tetragonal Ga3Sb2As [P-4m2, tetragonal] by PBEsol => mean atomic volume 26.5 Å³/atom
monoclinic HfSeTe [C2/m, monoclinic] by PBE+D3(BJ) => avg. distance from Hf to its 6 NNs 2.772 angstrom
PbBr2, sheet, two layers, parallel, Br over Br by PBEsol => CBM depth below vacuum 4.31 eV
rhombohedral CdZnC2O6 [R-3, rhombohedral], SL with (m, n) = (1, 1) by PBEsol => mean atomic volume 10.3 Å³/atom
GST124 (GeSb2Te4), sheet, double layer, interlayer rotation 180°, Te over a subsurface Te site by r2SCAN (remark: doubtful) => ionization energy 4.16 eV
orthorhombic AgAl [Pmma, orthorhombic], SL with (m, n) = (3, 3) by PET-MAD-S 1.6 (machine-learned potential) => mean atomic volume 16.5 Å³/atom [observed: AgAl (R-3m): volume = 17.18 Å³/atom (diffraction)]
GeSb2STe3, sheet, bilayer, parallel stacking, Te over Te by HSEsol (remark: doubtful: the step to a band edge, which was taken from another method's bands, may not hold here) => work function Φ 4.34 eV
HCdOCl [P63mc] by r2SCAN => length of lattice vector a 3.694 angstrom, cell length c 10.26 angstrom, calculated density 4.515 g cm⁻³, mean nearest-neighbor separation 1.731 angstrom, avg. distance from Cd to its 3 NNs 2.279 angstrom [observed: a = 3.67, c = 10.29 Å (E0_3 type)]
orthorhombic BiAgCs2 [Cmcm, orthorhombic] by PET-MAD-S 1.6 (machine-learned potential) => mean atomic volume 43.9 Å³/atom
orthorhombic ordered CoGe0.5Si0.5 [Pmn21, orthorhombic] by PBE => calculated density 7.310 g cm⁻³, mean nearest-neighbor separation 2.312 angstrom, length of lattice vector a 2.999 angstrom, lattice constant b 5.462 angstrom, cell length c 6.063 angstrom, avg. distance from Co to its 10 NNs 2.548 angstrom
tetragonal Al2ScLaO6 [P4/mmm, tetragonal], SL with (m, n) = (1, 1) by PBEsol => Debye temperature Θ_D from the average sound velocity 737.0 K
cubic Ru2NbSc [Fm-3m, cubic] by SevenNet-l3i5 (machine-learned potential) => formation energy per atom -0.54 eV per atom
monoclinic Al2GaInO6 [Cm, monoclinic], SL with (m, n) = (1, 1) by r2SCAN => electron band mass 0.32 m_0
molybdenum ditelluride (MoTe2), sheet, 180°-twisted bilayer, Te-on-Te stacking by LDA => CBM depth below vacuum 4.04 eV
Sn2Ge2TeSSe2 [Pm], 1 + 1 superlattice by GW (G0W0 from PBE) => calculated E_g 0.77 eV
monoclinic NiPdGeSi [Pm, monoclinic] by PBE => DOS within ~0.4 eV of E_F 0.278 states/eV per atom
Cd3ZnTeSSe2 [Pm], 1 + 1 superlattice by PET-OMAD-S+D3(BJ) (machine-learned potential) => mean atomic volume 26.2 Å³/atom
Sb2Se2Te, sheet, 180°-twisted bilayer, Se-on-Se stacking by HSE06@PBE (remark: doubtful) => CBM depth below vacuum 3.98 eV
tin diselenide (SnSe2), sheet, 180°-twisted bilayer, Se-on-Se stacking by PBE+D3(BJ) => CBM depth below vacuum 5.32 eV
InBiSeTe2, sheet by HSE06 => calculated E_g 1.19 eV
AlGaN2 [P-4m2], 2 + 2 superlattice by PBEsol => electron band mass 0.23 m_0
BiSbSe2Te, sheet, parallel-stacked bilayer, Se on top of Te by HSEsol (remark: doubtful) => CBM depth below vacuum 4.76 eV
tetragonal AlCdC2Ni6 [P4/mmm, tetragonal], SL with (m, n) = (1, 1) by PBEsol => calculated density 8.008 g cm⁻³, mean nearest-neighbor separation 2.028 angstrom, length of lattice vector a 3.763 angstrom, cell length c 7.549 angstrom, avg. distance from Al to its 12 NNs 2.586 angstrom, avg. distance from Cd to its 12 NNs 2.745 angstrom
Ga2Al2AsP2Sb [Pm] by PBE+D3(BJ) => hole effective mass m_h* harmonically averaged over directions 0.192 m_0
rhombohedral TlKTeCl6 [R-3m, rhombohedral], SL with (m, n) = (2, 2) by PBE (remark: doubtful) => electron band mass 0.45 m_0
orthorhombic WMoGe2Si2 [Aem2, orthorhombic], SL with (m, n) = (2, 2) by LDA => mean atomic volume 14.0 Å³/atom
trigonal Hg2SiGeN4 [P3m1, trigonal], SL with (m, n) = (2, 2) by PBEsol (remark: doubtful) => DOS within ~0.4 eV of E_F 0.127 states/eV per atom
MoS2, sheet, two layers, turned 180°, S over S by rev-vdW-DF2 => CBM depth below vacuum 4.39 eV
monoclinic PdNiPt2Ge4 [Pm, monoclinic], SL with (m, n) = (1, 1) by LDA => mean atomic volume 15.2 Å³/atom
lead selenide (PbSe), sheet, 2L, θ = 180°, Pb-over-hollow registry by r2SCAN (remark: doubtful) => CBM depth below vacuum 5.81 eV
Sb2SeTe2, sheet, bilayer, parallel stacking, Te over Te by PBEsol+D3(BJ) (remark: doubtful) => ionization energy 5.16 eV
monoclinic SbAsSSeI2 [Pm, monoclinic], SL with (m, n) = (1, 1) by PBE+D3(BJ) => formation energy per atom -0.41 eV per atom